1. Pa₂TcCu (space group Fm3̄m): r2SCAN meta-GGA cell volume per atom 19.9 Å³ per atom
2. MnScAlO4 (space group R3m): r2SCAN+U maximum magnetic moment on an individual atom 3.98 μ_B, magnetic polarization J 0.00 T, lowest energy among non-FM spin configurations, referenced to FM -112 meV per magnetic atom
3. Li2AgIn (space group F-43m): DFT (PBE) heat of formation -0.30 eV per atom
4. TiV (space group P4/nmm): DFT (PBE) total magnetic moment per atom 0.00 μ_B/atom
5. LaFe₂Ni₃ (space group P6/mmm): r2SCAN meta-GGA heat of formation -0.13 eV per atom
6. LuMgTl (space group F4̄3m): r2SCAN meta-GGA heat of formation -0.21 eV per atom
7. LiTl₂LuF₆ (space group P6₃mc): HSE06 hybrid DFT theoretical Eg (direct) 5.96 eV, theoretical band gap including spin-orbit coupling 5.61 eV, crystallographic density Dx 6.93 g/cm3, E_hull (compound itself excluded from the hull) 34 meV per atom
8. RbTl₄Br₅ (space group R3̄m): r2SCAN+rVV10 crystallographic density Dx 6.91 g/cm3, E_hull (compound itself excluded from the hull) 1 meV per atom, energy of cohesion 2.92 eV per atom
9. Li₂MoF₅ (space group C2/m): r2SCAN+U maximum magnetic moment on an individual atom 1.70 μ_B, magnetic polarization J 0.00 T, lowest energy among non-FM spin configurations, referenced to FM -54 meV per magnetic atom
10. CsLu₃As₂Se₂ (space group R3̄m): HSE06 hybrid DFT theoretical electronic band gap 0.54 eV
11. Cs₂MgH₄ (space group I4/mmm): r2SCANh theoretical Eg (direct) 4.34 eV, crystallographic density Dx 3.57 g/cm3, E_hull (compound itself excluded from the hull) 7 meV per atom
12. ZnMn2F6 (space group C2/m): DFT (PBE) heat of formation -2.31 eV per atom
13. Cs2SiTeO6 (space group P-31c): r2SCAN+rVV10 total magnetic moment per atom 0.00 μ_B/atom
14. ScC₂O₄Br₃ (space group C2/m): r2SCAN+rVV10 ε(0) 4.7
15. ordered TlHg₀.₅Zn₀.₅F₃ (space group R3̄): HSE06 hybrid DFT cell volume per atom 16.4 Å³ per atom
16. Ca₂CuO₂Br₂ (space group I4/mmm): r2SCAN linear response magnon band width W_mag (linear-response method) 527 meV, paramagnetic Curie temperature θp from linear-response theory -278 K, spin-wave speed c from linear-response exchange parameters 169.5 km/s
17. CoMnO4 (space group C2/c): r2SCAN+U maximum magnetic moment on an individual atom 2.64 μ_B, magnetic polarization J 0.00 T, lowest energy among non-FM spin configurations, referenced to FM -4.5 meV per magnetic atom
18. CsAuBiAs (space group Cmc21): r2SCAN+rVV10 crystallographic density Dx 7.63 g/cm3, energy of cohesion 2.87 eV per atom
19. KI (space group Pm-3m): HSE06 hybrid DFT theoretical electronic band gap 4.41 eV [experiment: KI (rocksalt, Fm-3m): band gap 6.2 eV]
20. PdS₂Br₆ (space group P1̄): r2SCAN+rVV10 crystallographic density Dx 4.24 g/cm3, E_hull (compound itself excluded from the hull) 20 meV per atom, energy of cohesion 2.33 eV per atom
21. Ni₃PbBiS₂ (space group R3̄m): r2SCAN meta-GGA crystallographic density Dx 8.64 g/cm3, energy of cohesion 3.90 eV per atom, DOS(EF) 0.31 per eV per atom
22. ZnMn₄S₅ (space group I4̄): r2SCAN+rVV10 cell volume per atom 20.7 Å³ per atom
23. Dy₂W₃O₁₂ (space group C2/c): GW (G0W0@r2SCAN) (remark: 4f levels left out) theoretical electronic band gap 5.91 eV
24. LaSbAs (space group P4/nmm): r2SCAN+rVV10 crystallographic density Dx 6.78 g/cm3, energy of cohesion 4.41 eV per atom, DOS(EF) 0.88 per eV per atom